{"formula": "TaCrN2", "sg": "Imm2", "xc": "WC", "calculated band gap [eV]": 0.00}
{"formula": "hexagonal barium titanate", "sg": "P6₃/mmc", "case": "+2% [11̄00] uniaxial strain", "xc": "PET-MAD-S 1.6 (machine-learned potential)", "remark": "without LO-TO splitting", "highest phonon wavenumber at q = 0 (without LO–TO splitting) [cm-1]": 768, "lab value": "unstrained BaTiO3 (tetragonal perovskite, P4mm): highest zone-centre phonon 520 cm⁻¹ (powder, 300 K, Raman spectroscopy)"}
{"formula": "Ag3 Au1 Mg4", "sg": "Im3̄m", "case": "(001) in-plane biaxial strain of -2.25%", "xc": "rSCAN", "remark": "doubtful: the k-mesh, or the interpolation on it, may be too coarse", "strain energy per atom [meV atom⁻¹]": 4.715}
{"formula": "NaAgClBr", "sg": "R3m", "case": "-0.75% biaxial strain in the (0001) plane", "xc": "PET-OMat-S (machine-learned potential)", "strain energy per atom [meV atom⁻¹]": 0.375, "average in-plane stress (σxx + σyy)/2 (tensile > 0) [GPa]": -0.327}
{"formula": "A-type lanthanum oxide", "case": "(0001) in-plane biaxial strain of +0.75%", "xc": "DFT-PBEsol", "lattice parameter along the a axis [angstrom]": 3.934, "unit-cell parameter c [angstrom]": 5.977, "D_calc [g/cm3]": 6.754, "average distance from each atom to its closest neighbor [angstrom]": 2.429, "distance from lanthanum to the closest atom in its first coordination shell [angstrom]": 2.361, "longest La–X distance (X = first-shell neighbor) [angstrom]": 2.702, "lab value": "unstrained La2O3 (P-3m1): a = 3.93, c = 6.12 Å (powder X-ray diffraction), density 6.58 g/cm³"}
{"formula": "Mo1 S1 Se1", "sg": "P3m1", "case": "(0001) in-plane biaxial strain of -0.75%", "xc": "DFT (LDA)", "mh* (harmonic average over directions) [m₀]": 0.866}
{"formula": "Hf1 O4 Zr1", "sg": "P4̄m2", "xc": "DFT-PBEsol", "lattice parameter along the a axis [angstrom]": 3.569, "unit-cell parameter c [angstrom]": 5.154, "D_calc [g/cm3]": 8.440, "average distance from each atom to its closest neighbor [angstrom]": 2.067, "distance from oxygen to the closest atom in its first coordination shell [angstrom]": 2.062, "longest O–X distance (X = first-shell neighbor) [angstrom]": 2.073}
{"formula": "berlinite-type boron phosphate", "case": "(0001) in-plane biaxial strain of +1%", "xc": "DFT-PBEsol", "calculated smallest valence-to-conduction band gap at the same k-point [eV]": 7.118}
{"formula": "Fe2 Ni1", "sg": "P3̄m1", "xc": "EAM (force field)", "cell volume per atom [Å³/atom]": 10.9}
{"formula": "HfNbSi2O8", "sg": "P2", "case": "-2.4% uniaxial strain along [100]", "xc": "DFT-PBE", "lattice parameter along the a axis [angstrom]": 5.140, "lattice parameter b [angstrom]": 5.396, "unit-cell parameter c [angstrom]": 5.311, "D_calc [g/cm3]": 5.758, "average distance from each atom to its closest neighbor [angstrom]": 1.840, "distance from hafnium to the closest atom in its first coordination shell [angstrom]": 2.057}
{"formula": "Al4 Ga1 Sb5", "sg": "R3m", "xc": "PET-OMat-S (machine-learned potential)", "cell volume per atom [Å³/atom]": 30.2}
{"formula": "lanthanum yttrium oxide (LaYO₃)", "sg": "P3m1", "case": "at a pressure of 10 GPa", "xc": "CHGNet 0.3.0+D3(BJ) (machine-learned potential)", "cell volume per atom [Å³/atom]": 13.9}
{"formula": "Ga2 P1 Sb1", "sg": "R3̄m", "case": "fixed In₂PSb cell", "xc": "PET-OMat-S (machine-learned potential)", "remark": "without LO-TO splitting", "highest phonon wavenumber at q = 0 (without LO–TO splitting) [cm-1]": 129}
{"formula": "C2 Si1 Sn1", "sg": "P4̄m2", "xc": "HSE06@PBE", "calculated band gap [eV]": 1.93}
{"formula": "Bi1 Co2 Cu1 O4", "sg": "C2/m", "xc": "DFT (LDA)", "remark": "doubtful", "density of electronic states g(E) within roughly 0.2 eV on either side of the Fermi level [states/eV per atom]": 0.352}
{"formula": "Al3 As2 Sb1", "sg": "P3m1", "case": "+1.5% [0001] uniaxial strain, lateral dimensions fixed", "xc": "GW (G0W0 from PBE)", "calculated band gap [eV]": 1.19}
{"formula": "Pt3RhAl4", "sg": "R3", "xc": "DFT-PBE", "D_calc [g/cm3]": 11.22, "average distance from each atom to its closest neighbor [angstrom]": 2.582, "lattice parameter along the a axis [angstrom]": 6.936, "unit-cell parameter c [angstrom]": 8.487, "mean distance d_avg of the 7 nearest atoms from the Rh site [angstrom]": 2.611}
{"formula": "Ge1 Si1", "sg": "P3m1", "case": "(101̄0) in-plane biaxial strain of -1%", "xc": "GW (G0W0 from LDA)", "calculated smallest valence-to-conduction band gap at the same k-point [eV]": 1.198}
{"formula": "Cd1 Mg2 Te4 Zn1", "sg": "R3m", "xc": "DFT (LDA)", "calculated band gap [eV]": 1.28}
{"formula": "titanium dioxide (TiO₂)", "sg": "P6₂22", "case": "(101̄0) in-plane biaxial strain of -1%", "xc": "DFT-PBE", "remark": "without LO-TO splitting", "highest phonon wavenumber at q = 0 (without LO–TO splitting) [cm-1]": 962, "lab value": "unstrained TiO2 (rutile, P42/mnm): highest zone-centre phonon 826 cm⁻¹ (Raman)"}
{"formula": "CrVO4-type iron phosphate", "xc": "revTPSS", "largest local magnetic moment (spin contribution) [Bohr magnetons]": 4.078, "lab value": "FePO4 (Pnma): ordered moment 4.15 μB (for Fe, at 2 K, by neutron diffraction, on a powder)"}
{"formula": "Cr7 N8 W1", "sg": "P3m1", "xc": "PET-OMat-S (machine-learned potential)", "formation energy from the elements [eV atom⁻¹]": -0.54}
{"formula": "stishovite (silica)", "sg": "P4₂/mnm", "xc": "MS2", "remark": "doubtful: it includes the strain energy of another functional's geometry", "energy relative to the P1 phase [meV atom⁻¹]": 55.37}
{"formula": "CaSrSn2Se6", "sg": "Fm-3m", "xc": "DFT-r2SCAN", "D_calc [g/cm3]": 4.790, "average distance from each atom to its closest neighbor [angstrom]": 2.847, "lattice parameter along the a axis [angstrom]": 10.52, "shortest interatomic distance involving Sn [angstrom]": 2.629}
{"formula": "Bi1 Sb1 Te3", "sg": "P2₁/m", "case": "(001) in-plane biaxial strain of -1%", "xc": "PBE+D3(BJ)", "remark": "doubtful: the gap is so narrow that the bands may be inverted", "effective mass of electrons [m₀]": 0.09}
{"formula": "rock-salt lead sulfide", "xc": "DFT-PBEsol", "remark": "without LO-TO splitting", "highest phonon wavenumber at q = 0 (without LO–TO splitting) [cm-1]": 68, "lab value": "highest zone-centre phonon 65 cm⁻¹ (at 300 K)"}
{"formula": "zirconium titanate (ZrTiO₄)", "sg": "Cm", "xc": "rigid-ion Morse (force field)", "cell volume per atom [Å³/atom]": 13.7}
{"formula": "marcasite FeS2", "sg": "Pnnm", "case": "+1.5% biaxial strain in the (001) plane", "xc": "DFT-PBE", "longest S–X distance (X = first-shell neighbor) [angstrom]": 2.294, "strain component in the direction normal to (001) [%]": -0.714}
{"formula": "Al1 Lu1 Sn1", "sg": "Imma", "xc": "PET-OMAD-S (machine-learned potential)", "G_Hill [GPa]": 23.25, "Young's modulus (Voigt–Reuss–Hill average) [GPa]": 62.91}
{"formula": "Sn1 Zn1", "sg": "I4̄m2", "xc": "DFT-PBE", "cell volume per atom [Å³/atom]": 23.1}
{"formula": "gallium antimonate (GaSbO₄)", "sg": "P3₁21", "case": "fixed GaAsO₄ cell", "xc": "PBEsol+D3", "calculated band gap [eV]": 1.96}
{"formula": "Al5InAs6", "sg": "P31m", "xc": "RPBE", "effective mass of electrons [m₀]": 0.09}